{"compound": "Ag₃SO₄F", "space_group": "No. 215", "method": "HSE03+SOC", "atomic volume [Å³/atom]": 14.4}
{"compound": "Al₃In₂As₅", "space_group": "No. 119", "system": "at 4 GPa", "method": "HSE", "min. optical phonon freq. at Γ (imag. as negative) [cm⁻¹]": 48.92}
{"compound": "YLu3Zr2P6", "space_group": "Amm2", "system": "+0.75% biaxial strain in the (010) plane", "method": "GGA-PBEsol", "D(E) averaged from about 0.4 eV below to about 0.4 eV above EF [states/eV per atom]": 0.267, "ΔE vs. the undeformed cell [meV/atom]": 2.047, "average of the two in-plane principal stresses (tension taken as positive) [GPa]": 2.163}
{"compound": "V₃Si", "space_group": "No. 123", "experiment": "V3Si (A15, Pm-3n): resistivity = 89 μΩ cm (polycrystal, 298 K, stoichiometric, arc-melted)", "method": "r²SCAN", "bulk resistivity at room temperature [micro-ohm cm]": 39.4}
{"compound": "SrO₂", "space_group": "No. 71", "system": "-1% uniaxial strain along [100]", "method": "DD-r2SCANH", "theoretical band gap [eV]": 5.92}
{"compound": "alpha-cristobalite GeO2", "space_group": "P41212", "system": "+1% biaxial strain in the (110) plane", "experiment": "unstrained GeO2 (P42/mnm): volume = 9.26 Å³/atom (diffraction)", "method": "r2SCAN+D3(BJ)-ATM", "atomic volume [Å³/atom]": 14.5}
{"compound": "MgCdPtO4", "space_group": "Imma", "method": "r²SCAN", "enthalpy of formation [eV/atom]": -1.53}
{"compound": "AlIn₃Se₆", "space_group": "No. 146", "system": "-0.75% biaxial strain in the (0001) plane", "method": "r²SCAN", "a [Å]": 6.749, "c-axis lattice parameter [Å]": 18.40, "ρ_calc [g/cc]": 5.801, "mean nearest-neighbour distance [Å]": 2.605, "shortest bond length from Al to its first coordination sphere [Å]": 2.546, "longest center-to-vertex distance in the Al coordination polyhedron [Å]": 2.610}